We ran DFT-PBEsol on ZrSi3Ge4 (P3m1) (remark: doubtful: the gap is so narrow that the bands may be crossed or inverted) and found that its calculated smallest direct gap is 0.374 eV.

When LaAlO3 (Imma) (+3.6% biaxial strain in the (001) plane) is calculated with DFT-PBEsol, the volume is 11.4 Å³ per atom. In the lab, unstrained LaAlO3 (Pm-3m) shows a volume of 11.11 Å³/atom (diffraction).

We ran DFT-PBEsol on Fe6PtCo (#123) ((110) in-plane biaxial strain of -1.5%) and found that its magnetic moment is 2.25 μB per atom.

When Nb3Si (I-4) (-2.25% biaxial strain in the (001) plane, other dimensions held) is calculated with DFT-PBE, the density of states within about 0.4 eV of the Fermi level is 0.711 states/eV per atom, the energy relative to the unstrained cell is 19.68 meV/atom and the mean in-plane stress, positive in tension is -8.555 GPa.